Calculated properties

When Rb$_{4}$PtCrSe$_{4}$ (space group P2$_{1}$) is calculated with PBE, the maximum magnetic moment on an individual atom is 3.37 μ_B, the magnetization is 0.00 T and the energy advantage of parallel spin alignment over the best alternative arrangement is -11 meV per magnetic atom.
We ran r2SCAN on Co$_{9}$H (space group I4/mmm) and found that its volume is 10 A^3/atom.
We ran r²SCAN+U on Ti$_{6}$O$_{11}$ (space group Imm2) and found that its theoretical density is 3.74 g/cm3 and its decomposition energy (negative if stable) is 85 meV/atom.
We ran DD-r²SCANH on carbon dioxide (space group Pa$\bar{3}$) and found that its theoretical band gap is 12.2 eV.
When calcium silicon nitride (space group P4$_{1}$2$_{1}$2) is calculated with HSE06, the ΔH$_{f}$ is -1.3 eV/atom.
We ran r²SCAN+U on CdMnO$_{2}$ (space group P4/mmm) and found that its volume is 12 A^3/atom.
We ran r²SCAN+U on FeSbO$_{2}$F$_{4}$ (space group Cc) and found that its maximum magnetic moment on an individual atom is 3.88 μ_B, its magnetization is 0.00 T and its energy advantage of parallel spin alignment over the best alternative arrangement is -42 meV per magnetic atom.
We ran r2SCAN on La2AgO4 (space group I4/mmm) and found that its decomposition energy per O$_{2}$ released is 1.44 eV per molecule and its mass of O$_{2}$ liberated in step 1 per unit mass of starting material is 3.6 %.
When Ni3Pt3GeSi2 (space group P-62m) (no spin) is calculated with r2SCAN, the volume is 13 A^3/atom.
When RbSnF3 (space group R3m) is calculated with r2SCAN, the theoretical density is 4.04 g/cm3, the decomposition energy (negative if stable) is 84 meV/atom and the atomisation energy per atom is 3.95 eV/atom.
We ran r2SCAN on Sr$_{2}$HgF$_{6}$ (space group P$\bar{6}$2m) and found that its theoretical density is 6.51 g/cm3, its decomposition energy (negative if stable) is 35 meV/atom and its atomisation energy per atom is 4.37 eV/atom.
We ran r2SCAN on Mn$_{4}$Fe$_{2}$BeSi$_{2}$ (space group Amm2) and found that its ΔH$_{f}$ is -0.2 eV/atom.
When FeVO4·H2O (space group P-1) is calculated with r²SCAN+U, the volume is 11 A^3/atom. As measured, FeVO4·H2O (P-1) has a volume of 10.54 Å³/atom (diffraction).
We ran r²SCAN+D4 on La$_{2}$MoO$_{6}$ (space group I$\bar{4}$2m) and found that its ΔH$_{f}$ is -3.1 eV/atom.
We ran r2SCAN on Ba$_{2}$Pt$_{2}$In (space group C2/c) and found that its net magnetic moment μ is 0.0 μB/atom.
We ran r²SCAN+U on Ba$_{2}$CrF$_{6}$ (space group Pmmm) and found that its theoretical density is 3.72 g/cm3.
We ran r2SCAN on LiN (space group P4/mmm) and found that its net magnetic moment μ is 0.0 μB/atom.
We ran r2SCAN on hexagonal TbCo3B2 (space group #191) and found that its ΔH$_{f}$ is -0.4 eV/atom.
When barium diiodide (space group P4/nmm) is calculated with vdW-DF-cx, the volume is 42 A^3/atom. Measurements on BaI2 (Pnma) find a volume of 42.18 Å³/atom (diffraction).
When VFeNiZn (space group F$\bar{4}$3m) is calculated with r2SCAN, the theoretical density is 8.09 g/cm3, the decomposition energy (negative if stable) is 103 meV/atom, the atomisation energy per atom is 3.95 eV/atom and the total DOS at the Fermi energy is 0.54 per eV per atom.
We ran r²SCAN linear response, Monte Carlo on cubic perovskite TlMnCl3 (space group Pm-3m) and found that its linear-response Néel temperature T$_{N}$ is 144 K. As measured, TlMnCl3 (phase not stated) has a Néel temperature of 120 K (magnetometry).
We ran r²SCAN+U on CuCoO$_{3}$ (space group R$\bar{3}$) and found that its volume is 9 A^3/atom.
When Ba$_{2}$SmInSe$_{5}$ (space group Cmc2$_{1}$) is calculated with r²SCAN+rVV10, the theoretical density is 5.73 g/cm3 and the decomposition energy (negative if stable) is -11 meV/atom.
We ran r²SCAN+U on Li$_{11}$Mn$_{5}$SbO$_{18}$ (space group Fdd2) and found that its theoretical band gap is 2.5 eV.
When ZrGeTe (space group P4/nmm) (compare: elements) is calculated with RPBE, the RPBE equilibrium volume is 30.40 A^3/atom and the formation energy computed using the RPBE functional is -0.773 eV/atom. Experimentally, ZrGeTe (P4/nmm) has a volume of 21.42 Å³/atom (diffraction).
When Li$_{6}$Ti$_{2}$B$_{6}$F$_{5}$ (space group R$\bar{3}$m) is calculated with PBE, the volume is 9 A^3/atom.
When V5Ge3 (space group I4/mcm) is calculated with r2SCAN, the theoretical density is 7.09 g/cm3, the atomisation energy per atom is 4.80 eV/atom and the total DOS at the Fermi energy is 0.34 per eV per atom.
We ran r2SCAN on LaCoNiSi2 (space group I-4m2) and found that its net magnetic moment μ is 0.3 μB/atom.
When TiRuO4 (space group P-421m) is calculated with r²SCAN+U, the net magnetic moment μ is 0.0 μB/atom.
We ran r2SCAN on Tl$_{2}$La$_{2}$Ti$_{3}$O$_{10}$ (space group I4/mmm) and found that its volume is 14 A^3/atom.
When NaCaZr2F11 (space group C2/m) is calculated with r2SCAN, the net magnetic moment μ is 0.0 μB/atom.
We ran HSE06 on Ac3ScTe6 (space group R-3c) and found that its theoretical band gap is 1.5 eV.